We ran PET-OMat-S (machine-learned potential) on AuAg2Zn in P4/mmm and found that its bulk elastic modulus is 99 GPa.
When TlAgCs2Cl2F4 in I4/mmm is calculated with r²SCAN, the hole effective mass (harmonic mean over directions) is 1.016 m_0 and the highest zone-center phonon frequency of the computed cell is 363.0 cm-1.
We ran HSE06 on PtBa3O4 in I4/mmm ((001) in-plane biaxial strain of +1%, no out-of-plane cell relaxation) and found that its softest optical mode frequency at q = 0 (negative if unstable) is 24.28 cm-1.
We ran PBEsol on In2BaH2 in P-3m1 and found that its softest optical mode frequency at q = 0 (negative if unstable) is 83.36 cm-1.
When YMg2Sr in Fm-3m is calculated with HSE06, the calculated VBM–CBM gap is 0.00 eV.
When ordered Cd0.25Hg0.75S0.25Se0.25Te0.5 in Cm is calculated with PBEsol, the softest optical mode frequency at q = 0 (negative if unstable) is 20.20 cm-1.
When AuGeAs in P3m1 is calculated with PET-OMAD-S (machine-learned potential) (remark: without LO-TO splitting), the highest optical phonon frequency at Γ is 146 cm-1.
We ran LDA (VWN) on SnZrSe3Te in P3m1 and found that its density of electronic states g(E) within roughly 0.2 eV on either side of the Fermi level is 0.233 states/eV per atom.
When Pb2NiZnY in I-4m2 is calculated with mTASK, the density of electronic states g(E) within roughly 0.2 eV on either side of the Fermi level is 0.246 states/eV per atom.
We ran HSE06 on VMoC2 in R3m and found that its bulk elastic modulus is 363 GPa.
When InScLa in P4/nmm is calculated with r2SCAN+SOC, the density of electronic states g(E) within roughly 0.2 eV on either side of the Fermi level is 1.497 states/eV per atom.
When monoclinic NiP2 (under biaxial strain of +1.5% in the (010) plane) is calculated with PBEsol, the atomic volume is 14.5 Å³/atom. Experimentally, unstrained NiP2 (C2/c) has a volume of 14.50 Å³/atom (diffraction).
When Mg2GeO4 in Fd-3m (+2.4% uniaxial strain along [001]) is calculated with LDA, the calculated VBM–CBM gap is 3.20 eV. In the lab, Mg2GeO4 (spinel, Fd-3m) shows an optical gap of 5.1 eV (film, spectroscopic ellipsometry).
When Hf3NbRu2 in I-4m2 is calculated with PBEsol, the density of electronic states g(E) within roughly 0.4 eV on either side of the Fermi level is 0.715 states/eV per atom, the VRH shear modulus G is 77.13 GPa, the isotropic Young's modulus in the Voigt–Reuss–Hill (VRH) scheme is 201.9 GPa, the highest zone-center phonon frequency of the computed cell is 218.1 cm-1, the polycrystalline Poisson's ratio ν (Hill average) is 0.309 and the longitudinal sound velocity v_l (polycrystalline) is 4.612 km s⁻¹.
We ran LDA on Pt2Mo3Ta3 in R32 and found that its density of electronic states g(E) within roughly 0.4 eV on either side of the Fermi level is 0.988 states/eV per atom.
When hexagonal close-packed Al (-0.8% [0001] uniaxial strain) is calculated with EAM (force field) (remark: without LO-TO splitting), the highest optical phonon frequency at Γ is 296 cm-1.
When InBa5 in P4/mmm (under biaxial strain of -2.4% in the (100) plane) is calculated with HSE06, the calculated VBM–CBM gap is 0.00 eV.
When ZnCa3RbPAs2 in Pmm2 is calculated with PET-OMAD-S (machine-learned potential), the atomic volume is 29.5 Å³/atom.
When ordered Si0.5Sn0.5 in P63mc (under biaxial strain of +2% in the (0001) plane) is calculated with MS-PBEl, the calculated VBM–CBM gap is 0.28 eV.
When HfPt3S8 in P-3m1 (+3% biaxial strain in the (0001) plane, other dimensions held) is calculated with HSE06+D3(BJ), the calculated VBM–CBM gap is 0.75 eV.
We ran HLE16 on CdZn3SeTeS2 in Pmm2 and found that its mean clamped-ion dielectric constant is 5.067 and its directionally averaged long-wavelength refractive index is 2.251.
When ordered Hf1.5Ti0.5BiP in P3m1 is calculated with PET-OMAD-S (machine-learned potential), the atomic volume is 20.1 Å³/atom.
We ran r2SCAN+SOC on Ag2Ru4WTa in C2/m and found that its atomic volume is 14.9 Å³/atom.
When NiPtMo2 in Pmm2 (at the lattice parameters of Mo2PtAg) is calculated with PBEsol, the electron-phonon interaction constant lambda is 0.474 and the electron MFP at 300 K is 3.603 nm.